DFT results

| compound | symmetry | system | functional | remark | result | experiment |
|---|---|---|---|---|---|---|
| monoclinic LiCsH2O2 | No. 6 | - | DFT (PBE) | - | effective mass of electrons 0.51 m₀ | - |
| trigonal MoWSeTe3 | No. 156 | +2.4% biaxial strain in the (0001) plane | rev-vdW-DF2 | - | direction-averaged in-plane stress σip (positive for tension) 3.611 GPa | - |
| tetragonal Hf2ZrSr3O9 | No. 123 | +3% biaxial strain in the (001) plane, other dimensions held | DFT (PBEsol) | - | direction-averaged in-plane stress σip (positive for tension) 10.82 GPa | - |
| orthorhombic PdSrBaO3 | No. 44 | - | DFT (PBEsol) | - | volume per atom 16.1 Å^3/atom | - |
| zinc-blende SnC | F-43m | - | DFT (PBEsol) | - | effective mass of electrons 0.08 m₀ | - |
| cubic BaTiO3 | Pm-3m | - | PW91 | - | effective mass of electrons 0.64 m₀ | BaTiO3 (P4mm): electron mass 6.5 m_e |
| 1T-HfS2 | P-3m1 | - | HSE06 hybrid DFT | - | calculated lowest direct band-gap energy E_dir 2.701 eV | - |
| In5GaSe5S | P3m1 | -1.5% uniaxial strain along [1-100] | SevenNet-l3i5+D3(BJ) (machine-learned potential) | - | E(ε) − E(0) 0.918 meV/atom; applied uniaxial stress (σ > 0 for tension) -0.687 GPa | - |
| rock salt SrSe | - | - | r2SCAN+D3(BJ) | - | volume per atom 30.4 Å^3/atom | volume 30.23 Å³/atom (diffraction) |
| hexagonal ordered Mg0.625Hg0.375 | No. 193 | +1.5% shear strain between [1-100] and [11-20] | DFT (PBE) | - | σ_shear 0.382 GPa | - |
| orthorhombic ordered Zr0.5Hf0.5O2 | No. 65 | - | HSE06 hybrid DFT | - | calculated lowest direct band-gap energy E_dir 5.330 eV | - |
| triclinic HgMgAg2As2S6 | No. 1 | - | mBJ | - | effective mass of electrons 0.68 m₀ | - |
| hexagonal AlTa3C2 | No. 194 | +2.4% biaxial strain in the (10-10) plane, other dimensions held | r2SCAN meta-GGA | - | N(E) within ~0.4 eV of EF 0.197 states/eV per atom; E(ε) − E(0) 25.34 meV/atom; direction-averaged in-plane stress σip (positive for tension) 12.15 GPa | - |
| monoclinic CoLiF4 | No. 14 | spins ferromagnetic | HSEsol | - | magnetic moment 0.67 μ_B/atom | - |
| orthorhombic PbSiGe2 | No. 25 | - | r2SCAN meta-GGA | doubtful: it includes the strain energy of another functional's geometry | E_form 0.21 eV atom⁻¹ | - |
| cubic Mo3Ti | No. 223 | - | AM05 | - | N(E) within ~0.2 eV of EF 0.923 states/eV per atom | - |
| tetragonal Fe | No. 139 | +1.6% uniaxial strain along [100], other dimensions held | DFT (PBEsol) | - | calculated band gap Eg 0.00 eV | unstrained Fe (phase not stated): band gap 0 eV (a metal, no gap) |
| rhombohedral CrPtSTe | No. 160 | - | vdW-DF-cx | doubtful: it includes the strain energy of another functional's geometry | E_form -0.09 eV atom⁻¹ | - |
| rhombohedral YSc4N5 | No. 166 | - | MACE-MPA-0 (machine-learned potential) | without LO-TO splitting | highest phonon wavenumber at q = 0 (without LO–TO splitting) 628 cm⁻¹ | - |
| ordered In0.5Ga0.5Se | - | sheet, +0.8% uniaxial strain in its plane, at right angles to a shortest lattice vector | HSE06+D3(BJ) | doubtful: the step to a band edge, which was taken from another method's bands, may not hold here | valence band maximum below the vacuum level 6.32 eV | - |
| MnAl2O4F | P32 | - | PBE+U | - | unit-cell parameter a 7.329 Å; c-axis lattice parameter 7.049 Å | - |
| CrGeTe3 | - | sheet, +1.2% biaxial strain in its plane | DFT (PBEsol) | - | average distance from each atom to its closest neighbor 2.594 Å; vertical distance between the top and bottom atoms 3.355 Å; shortest Te–X distance (X in the first shell) 2.613 Å; maximum distance from Te to its first-shell neighbors 2.738 Å | - |
| rhombohedral ordered Sc0.8In0.2N | No. 166 | +1.5% biaxial strain in the (10-10) plane | DFT (PBE) | - | hole effective mass (harmonic mean over directions) 0.405 m₀; E(ε) − E(0) 6.534 meV/atom; direction-averaged in-plane stress σip (positive for tension) 5.949 GPa | - |
| LiHgB2C2 | P-3m1 | - | PET-OMat-S (machine-learned potential) | - | elastic stiffness c11 476.6 GPa; elastic stiffness c12 153.8 GPa; elastic stiffness c13 -19.04 GPa; elastic stiffness c33 132.6 GPa; elastic stiffness c44 -3.10 GPa | - |